{"compound": "Al₂CO (aluminum monoxycarbide)", "space_group": "R3̄m, rhombohedral", "system": "pressurized to 6 GPa", "method": "PET-OMAD-S+D3(BJ) (machine-learned potential)", "volume [Å³ per atom]": 9.5}
{"compound": "CdAuNaS₂", "space_group": "P3m1, trigonal", "method": "PET-OMat-S (machine-learned potential)", "remark": "doubtful: the cell is unstable against strain in DFT", "shear modulus (Hill average) [GPa]": 9.28, "Young's modulus (Hill average) [GPa]": 26.02, "elastic constant C11 [GPa]": 84.82, "elastic constant C12 [GPa]": 68.99, "elastic constant C13 [GPa]": 19.23, "elastic constant C33 [GPa]": 50.98}
{"compound": "L12 PtPd3", "space_group": "Pm-3m", "method": "PBEsol", "remark": "without LO-TO splitting", "top optical phonon [cm⁻¹]": 227}
{"compound": "PbSiO₃ (lead metasilicate)", "space_group": "Pm3̄m, cubic", "system": "-4.5% (001) biaxial strain", "method": "rMS-RPBEl", "energy relative to the unstrained cell [meV/atom]": 38.08, "mean in-plane stress, positive in tension [GPa]": -14.06}
{"compound": "BiLi₂Rb", "space_group": "R3̄m, rhombohedral", "method": "HSE06", "calculated smallest direct gap [eV]": 0.674, "hole mass (harmonic mean over directions) [m_e]": 0.226}
{"compound": "Cu₃TlS₂", "space_group": "C2/m, monoclinic", "method": "HSE06", "remark": "without LO-TO splitting", "top optical phonon [cm⁻¹]": 320}
{"compound": "TiNaKRbOF₅", "space_group": "Imm2, orthorhombic", "method": "r2SCANh", "calculated band gap [eV]": 5.57}
{"compound": "Ca2SrSn2O7", "space_group": "I4/mmm", "method": "HSE06+BSE", "refractive index at 589 nm with excitons": 1.960}
{"compound": "Ag2InGaSe2Te2", "space_group": "C2", "method": "PET-MAD-S 1.6 (machine-learned potential)", "energy of formation [eV per atom]": -0.44}
{"compound": "MgZrO₃ (magnesium zirconate)", "space_group": "R3̄c, rhombohedral", "method": "M05-2X", "calculated band gap [eV]": 9.11}
{"compound": "Hg₃Zn₅S₈", "space_group": "P3m1, trigonal", "system": "cell parameters taken from Cd₅Hg₃S₈", "method": "PBEsol", "remark": "without LO-TO splitting", "top optical phonon [cm⁻¹]": 280}
{"compound": "CsPSSe₂", "space_group": "Immm, orthorhombic", "system": "-0.8% axial strain in the [100] direction", "method": "PBEsol", "volume [Å³ per atom]": 31.6}
{"compound": "Mg2TiO4", "space_group": "C2/m", "system": "on the lattice of Mg2ZrO4", "method": "OFR2", "calculated band gap [eV]": 2.57}
{"compound": "BaMgBiBr", "space_group": "R-3m", "method": "PET-OMAD-S (machine-learned potential)", "remark": "without LO-TO splitting", "top optical phonon [cm⁻¹]": 226}
{"compound": "Ta4FeCo", "space_group": "I422", "method": "SevenNet-0 (machine-learned potential)", "remark": "without LO-TO splitting", "top optical phonon [cm⁻¹]": 239}
{"compound": "isoferroplatinum (Pt₃Fe)", "system": "+1.5% axial strain in the [110] direction", "method": "PBEsol+DMFT", "remark": "not the ground state", "largest lasting moment of a d shell in the paramagnet [μB]": 2.919, "largest instantaneous moment of a d shell [μB]": 3.055}
{"compound": "NbOBr₂ (niobium oxide dibromide)", "space_group": "C2, monoclinic", "method": "HSE06+D3(BJ)", "energy of formation [eV per atom]": -1.79}
{"compound": "ZnTl₂F₄", "space_group": "I4/mmm, tetragonal", "method": "EV93", "hole mass (harmonic mean over directions) [m_e]": 1.652}
{"compound": "AlZn₃Cd₂", "space_group": "R3̄m, rhombohedral", "method": "PBEsol", "remark": "without LO-TO splitting", "top optical phonon [cm⁻¹]": 294}
{"compound": "HgBaSe₂", "space_group": "Amm2, orthorhombic", "method": "PBEsol", "remark": "doubtful", "mean electronic relative permittivity": 8.310, "long-wavelength refractive index (mean over directions)": 2.883}
{"compound": "Mn2GaB6", "space_group": "R-3m", "system": "on the lattice of Al2GaB6", "method": "r2SCAN", "net moment [μB per atom]": 0.79}
{"compound": "Co2Al5", "space_group": "C2/m", "method": "EAM (force field)", "remark": "doubtful: it relaxed to a cell whose proportions differ from the given one's by over 8%", "volume [Å³ per atom]": 15.0, "measured": "Co2Al5 (P63/mmc): volume 13.67 Å³/atom (diffraction)"}
{"compound": "HfZn3", "space_group": "Pm-3m", "method": "LDA", "density of states within about 0.2 eV of the Fermi level [states/eV per atom]": 0.620, "mean Fermi velocity [10⁵ m/s]": 4.688}
{"compound": "GaCd₂CuSe₄", "space_group": "I4̄, tetragonal", "method": "HSE06", "lattice constant a [Å]": 5.900, "lattice constant c [Å]": 11.66, "density [g/cm³]": 5.516, "mean distance to the nearest neighbour [Å]": 2.490, "shortest distance from Ga to its first shell of neighbours [Å]": 2.431, "longest distance from Ga to its first shell of neighbours [Å]": 2.431}
{"compound": "AlZr₂Ag", "space_group": "P4/mmm, tetragonal", "method": "EAM (force field)", "bulk modulus [GPa]": 98}
{"compound": "BiNa₂CsF₆", "space_group": "R3, rhombohedral", "method": "PBEsol", "volume [Å³ per atom]": 17.4}
{"compound": "NiPtLa₂B₂N₂", "space_group": "P4̄m2, tetragonal", "method": "PBEsol", "energy of formation [eV per atom]": -1.12}
{"compound": "Ba₅TeSe₄", "space_group": "Immm, orthorhombic", "method": "LDA", "remark": "doubtful: it includes the strain energy of another functional's geometry", "energy of formation [eV per atom]": -1.99}
{"compound": "Co₈Pd", "space_group": "I4/mmm, tetragonal", "method": "optB88-vdW", "net moment [μB per atom]": 1.50}
{"compound": "BeCd2Te3", "space_group": "P3m1", "method": "rev-vdW-DF2", "energy of formation [eV per atom]": -0.30}
{"compound": "InRhHf₄", "space_group": "P4/mmm, tetragonal", "method": "PBEsol", "resistivity times mean free path, ρλ (in the basal plane) [10⁻¹⁶ Ω m²]": 12.44, "resistivity times mean free path, ρλ (along c) [10⁻¹⁶ Ω m²]": 36.13, "Poisson's ratio (Hill average)": 0.315, "longitudinal speed of sound in a polycrystal [km/s]": 3.966, "transverse speed of sound in a polycrystal [km/s]": 2.062, "elastic Debye temperature [K]": 253.6}
{"compound": "Zr2RuN3", "space_group": "P-3m1", "system": "on the lattice of Zr2NbN3", "method": "r2SCAN", "density of states within about 0.2 eV of the Fermi level [states/eV per atom]": 0.327, "Drude plasma energy (mean over directions) [eV]": 4.461, "Drude plasma energy (in the basal plane) [eV]": 4.523, "Drude plasma energy (along c) [eV]": 4.336, "resistivity times mean free path, ρλ (mean over directions) [10⁻¹⁶ Ω m²]": 13.78, "resistivity times mean free path, ρλ (in the basal plane) [10⁻¹⁶ Ω m²]": 13.88}